[r²SCAN] Cs4TeHI (space group I4mm), (100) face, t_film = 14.1 Å: ionisation energy = 2.7 eV
[PBEsol] Cs2PoI6 (space group Fm-3m), (111) face, t_film = 13.5 Å: ionisation energy = 5.7 eV
[SCAN] AgBr3 (space group R-3m), (11-20) surface, 4.2 Å film: ionisation energy = 6.5 eV
[r2SCAN+D4] FrAuSe (space group Cmcm), (100) face, t_film = 14.6 Å: ionisation energy = 4.1 eV
[PBEsol] Ba3ZnN2O (space group P4/mmm), (110) face, t_film = 8.6 Å: ionisation energy = 2.4 eV
[rVV10] GeSe (space group R-3m), sheet, 4 layers: ionisation energy = 4.9 eV; vs expt.: GeSe (orthorhombic (GeS-type, Pnma)): ionisation energy 5.47 eV (photoemission)
[LDA] Ba2Bi2S5 (space group C2/m), (100) face, t_film = 11.8 Å: ionisation energy = 4.1 eV
[r²SCAN] SnPtS3Se (space group Cm), sheet, 3-layer stack (remark: doubtful): ionisation energy = 6.5 eV
[HSE06] Sr2GdO4 (space group Pbam), (010) face, t_film = 5.0 Å: ionisation energy = 4.4 eV
[SCAN+rVV10] ordered K0.5Na0.5C (space group Pnma), (010) face, t_film = 5.4 Å: ionisation energy = 4.3 eV
[PBEsol] K2BC3N3 (space group Fdd2), (010) face, t_film = 10.0 Å: ionisation energy = 3.9 eV
[LDA] monoclinic HfO2 (space group P21/c), (110) surface, 7.2 Å film: ionisation energy = 6.4 eV
[r²SCAN] manganese dioxide, (001) film, film thickness ~10 Å (remark: not the ground state): ionisation energy = 7.3 eV
[SCAN+rVV10] ordered BaSe0.5Te0.5 (space group Pmmn), (010) face, t_film = 10.2 Å: ionisation energy = 4.4 eV
[r²SCAN] ordered CdS0.75Se0.25 (space group Pmn21), (110) face, t_film = 10.9 Å: ionisation energy = 6.2 eV
[LDA] Bi2Se2Te (space group R3m), sheet, 2-layer stack (remark: doubtful): ionisation energy = 5.0 eV